GaScO3 [No. 156], two-dimensional (2D) nanosheet, 1 layer / PBE+D3(BJ) / calculated direct gap Eg,dir 1.397 eV
WMoS4 [Pm] / HSE06@PBE / calculated E_gap 1.33 eV; vs experiment: WMoS4 (alloy, P63/mmc): band gap 1.4 eV (photoluminescence at ambient conditions)
TiTaCoAl3 [No. 38], (010) surface plane, 5.6 Å film / DFT-PBEsol / electronic DOS in a window of about ±0.2 eV centered on the Fermi energy 0.979 states/eV per atom / near-EF spin polarization 5.32 % / largest local spin magnetic moment μ_spin 0.238 μ_B
SiAl2 [No. 139], substitutional zinc impurity at the aluminum site (Zn_Al), 1 in 18 / DFT-PBE (remark: doubtful: the k-mesh, or the interpolation on it, may be too coarse) / substitution energy 0.16 eV